rhombohedral In5AsSb4 (R3m, rhombohedral)
functional: LDA
V/N: 32.7 Å^3/atom

orthorhombic Fe3CoPtNi7 (Pmmm, orthorhombic), +1% biaxial strain in the (001) plane
functional: HSE06
calculated electronic band gap: 0.00 eV

tetragonal Pt6GaGe (I-42m, tetragonal), +1.6% biaxial strain in the (001) plane
functional: r²SCAN+SOC
near-Fermi-level density of states (DOS, window half-width ≈ 0.2 eV): 0.518 states/eV per atom

rhombohedral YPd4Cu2Cd (R-3m, rhombohedral)
functional: PBEsol
near-Fermi-level density of states (DOS, window half-width ≈ 0.2 eV): 0.385 states/eV per atom

Au2GeSe3 (Cm)
functional: PBEsol
near-Fermi-level density of states (DOS, window half-width ≈ 0.4 eV): 0.344 states/eV per atom

trigonal Ti2Ru (P-3m1, trigonal)
functional: MACE-MPA-0 (machine-learned potential)
V/N: 15.1 Å^3/atom

monoclinic InNbS3 (P21/m, monoclinic)
functional: MS0
reflectivity at 589 nm: 40.88 %
n at 589 nm: 3.587
extinction coefficient k at 589 nm: 1.797
n at 193 nm: 1.507
extinction coefficient k at 193 nm: 2.324

monoclinic lutetium disilicate (C2/m, monoclinic)
functional: r2SCAN
calculated min. direct gap: 5.284 eV
expt.: optical gap = 7.15 eV (10 K, exciton peak in synchrotron VUV luminescence excitation)

ZrTaCoNi3 (Cm), Cm order with 42% unlike pairs
functional: EAM (force field)
transverse acoustic velocity vT in polycrystalline form: 2.514 km/s
Debye temperature from elastic constants: 355.1 K

orthorhombic IrCoRhAl4 (Amm2, orthorhombic), -1% biaxial strain in the (001) plane
functional: HSE06
near-Fermi-level density of states (DOS, window half-width ≈ 0.2 eV): 0.266 states/eV per atom
energy relative to the unstrained structure: 3.258 meV per atom
mean biaxial stress (tension positive): -3.897 GPa

rhombohedral Ti3V3MoCo (R-3, rhombohedral)
functional: MACE-MPA-0 (machine-learned potential)
formation energy per atom: -0.06 eV atom⁻¹

cubic PtPdSi (F-43m, cubic)
functional: r2SCAN
V/N: 15.4 Å^3/atom

monoclinic Na2ScCrSe4 (P2/m, monoclinic), spins parallel
functional: r2SCAN
magnetic moment per atom: 0.37 μB/atom

Y2Zn17 (R-3m), +2.4% biaxial strain in the (0001) plane
functional: r2SCAN
near-Fermi-level density of states (DOS, window half-width ≈ 0.4 eV): 0.238 states/eV per atom
energy relative to the unstrained structure: 10.82 meV per atom
mean biaxial stress (tension positive): 4.707 GPa

hexagonal Mn3N (P6322, hexagonal)
functional: PBEsol
a: 4.514 angstrom
c-axis length: 4.264 angstrom
ρ: 7.891 g/cm^3
average nearest-neighbor distance: 1.871 angstrom

monoclinic La3AsS3 (P21/m, monoclinic)
functional: PBEsol
formation energy per atom: -1.97 eV atom⁻¹